* Ba2ZrTiO6 (P4/mmm), -1% uniaxial strain along [001]: PET-OMAD-S (machine-learned potential) total energy per atom referenced to zero strain 1.143 meV/atom, axial stress under uniaxial loading (tensile positive) -2.713 GPa
* MgLu2Al (Fm-3m): PBEsol V/N 22.4 A^3/atom
* FeZr2Se2S2 (Cm, No. 8), biaxially strained by -1% in the (001) plane: PBE distance from Fe to its farthest first-shell neighbor 2.453 angstrom, out-of-plane strain ε⊥ for the (001) orientation 0.812 %
* SnCs2I6 (Fm-3m, No. 225): PBEsol+D3 V/N 40.8 A^3/atom; vs measured: volume = 43.67 Å³/atom (293 K, diffraction)
* theta-Al2O3 (C2/m, No. 12), +3% uniaxial deformation along [010]: PBE V/N 9.8 A^3/atom; vs measured: unstrained Al2O3 (C2/m): volume = 9.37 Å³/atom (diffraction)
* GeBi2Sb2Te7 (P-3m1), +3% biaxial strain in the (0001) plane, other dimensions held: HSE06@PBE (remark: doubtful: the step to a band edge, which was taken from another method's bands, may not hold here) calculated min. direct gap 0.506 eV
* InSc3O6 (R3), +1% biaxial strain in the (0001) plane: PET-OMAD-S+D3(BJ) (machine-learned potential) V/N 11.7 A^3/atom
* WMo3S8 (Imm2), +3% biaxial strain in the (010) plane, other dimensions held: PBE+D3(BJ) average electron effective mass 0.60 m_0
* Co6PtMn (P4/mmm, No. 123): PBEsol (remark: not the ground state) largest single-site spin moment (m_max) 2.375 μ_B
* Si2C3 (R3m, No. 160): PBE DOS within ~0.2 eV of EF 0.099 states/eV per atom
* VO2 (Pnma): PBE+D2 magnetic moment per atom 0.33 μB per atom
* Al3Ga2InP6 (P31m, No. 157): PBE lowest optical phonon frequency at Γ (imaginary shown as negative) 83.82 cm-1, mean electronic dielectric constant ε∞ 9.301, polarization-averaged long-wavelength refractive index 3.050